Computed values

crystal; symmetry; case; functional; result; measured
VW; I41/amd; -; GGA-PBEsol; "volumetric mass density 13.51 g/cm^3; average nearest-neighbor distance ⟨dNN⟩ 2.656 Å; lattice parameter along the a axis 6.138 Å; length of lattice vector c 6.127 Å"; -
diamond (C); -; (001) biaxial strain, ε = -1%; GGA-PBE; V/N 5.6 Å³/atom; unstrained C (Fd-3m): volume = 5.67 Å³/atom (diffraction)
TaNiAl2; I-4m2; -; MACE-MPA-0 (machine-learned potential); ΔHf -0.24 eV per atom; -
hcp Sn; P6_3/mmc, no. 194; -; rev-vdW-DF2; "volumetric mass density 7.217 g/cm^3; average nearest-neighbor distance ⟨dNN⟩ 3.344 Å; lattice parameter along the a axis 3.344 Å; length of lattice vector c 5.642 Å; minimum Sn–neighbor distance d_min 3.344 Å"; Sn (β (white, body-centred tetragonal), I41/amd): density = 7.29 g/cm³
GeSc2Se2Te2; I-4m2, no. 119; +1.5% uniaxial strain parallel to [100]; GGA-PBE; theoretical smallest valence-to-conduction band gap at the same k-point 0.369 eV; -
ordered K0.5Na1.5Ga3; I4mm, no. 107; under 3 GPa; r²SCAN; V/N 22.3 Å³/atom; -
LiBiTi2O6; P4/mmm, no. 123; -; SevenNet-0 (machine-learned potential); V/N 11.8 Å³/atom; -
Sc2ZrSiO7; Cm, no. 8; -; SevenNet-l3i5 (machine-learned potential); frequency of the lowest Γ-point optical mode (negative values denote imaginary frequencies) 83.57 cm^-1; -
CdZn2Se3; P3m1, no. 156; P3m1 chemical order, 17% hetero-pairs; Stillinger-Weber (force field); V/N 24.3 Å³/atom; -
HgTe; F-43m, no. 216; -; r²SCAN; V/N 35.6 Å³/atom; volume = 33.50 Å³/atom (diffraction)
Pb2TiZrO6; Pmm2; -; LDA; V/N 13.1 Å³/atom; -
ordered Ga0.5Al0.5N; P3m1, no. 156; biaxially strained by +3% in the (0001) plane, cell otherwise fixed; PET-MAD-S 1.6 (machine-learned potential); frequency of the lowest Γ-point optical mode (negative values denote imaginary frequencies) 194.9 cm^-1; -